1. ScZrCoGe2 (C2/m, monoclinic), point defect Ti_Sc, 16.7% Ti doping: DFT-LDA density of states within about 0.4 eV of the Fermi level 0.647 states/eV per atom
2. Ta5MoMn2Ga4C4 (P3m1, trigonal), middle impurity pair: DFT (PBEsol) density of states within about 0.4 eV of the Fermi level 0.496 states/eV per atom, spin polarisation near the Fermi level -5.31 %, net spin moment of the cell 4.593 μB, largest spin moment on one atom 1.168 μB
3. CrAu8Ag2 (P-1, triclinic): OFR2 (remark: not the ground state) net magnetic moment 0.36 μB/atom
4. tetragonal AgGaS2, point defect In_Ga, 1 out of 8: RS-DDH calculated widest gap near the Fermi level 2.205 eV, calculated gap between filled and empty levels 2.205 eV; vs lab value: undoped AgGaS2 (I-42d): band gap 2.73 eV
5. CsBH4 (F-43m), (001) surface, 14.4 Å film: HISS electron affinity 0.58 eV
6. La3Y2Se6 (C2/m, monoclinic), point defect Te_Se (next to 3 Y), 1 out of 18: r2SCAN+SOC (remark: doubtful: it includes the strain energy of another functional's geometry) substitution energy 0.85 eV
7. quadruple perovskite SrFe4Cu3O12, neutral point defect V_O, pure-element reservoirs, 40-atom supercell: DFT (PBEsol) (remark: doubtful) formation energy 2.58 eV
8. TiTaPt2Al4 (Pmm2, orthorhombic), neutral point defect C_i, pure-element reservoirs, 32-atom supercell: r2SCAN+SOC (remark: doubtful: it includes the strain energy of another functional's geometry) formation energy 0.41 eV
9. A15 Nb3Al (Pm-3n, cubic), point defect Ir_Nb, 1 out of 24: HSE06 hybrid DFT density of states within about 0.4 eV of the Fermi level 0.811 states/eV per atom
10. Ca3Ga2P4 (C2/c), Pb substituting for Ga, 12.5% Pb: DFT (PBEsol) net spin moment of the cell 0.998 μB, largest spin moment on one atom 0.102 μB
11. BaMoF6 (R-3), V substituting for Mo, 1 in 4: DFT (PBEsol) density of states within about 0.4 eV of the Fermi level 0.519 states/eV per atom, spin polarisation near the Fermi level 99.99 %, net spin moment of the cell 7 μB, largest spin moment on one atom 1.200 μB
12. B2 HfRu(110) surface (Pm-3m, cubic), 9.1 Å slab: r2SCAN meta-GGA density of states within about 0.2 eV of the Fermi level 0.567 states/eV per atom
13. MoCr2 (Fd-3m, cubic), neutral point defect V_Mo, 24-atom simulation cell: r2SCAN meta-GGA mean outward shift of the defect site's first shell of neighbours -0.046 Å, largest shift of a host atom 0.071 Å
14. YPdSn (P-62m, hexagonal): DFT-LDA (remark: doubtful: it includes the strain energy of another functional's geometry) formation energy -1.00 eV/atom
15. Ni7As2Te(100) surface (I4/mmm, tetragonal), 7.6 Å slab: BEEF-vdW (remark: doubtful: it includes the strain energy of another functional's geometry) surface energy 0.75 J/m2
16. HfZrBi (I4mm, tetragonal): MACE-MPA-0 (machine-learned potential) bulk modulus 107 GPa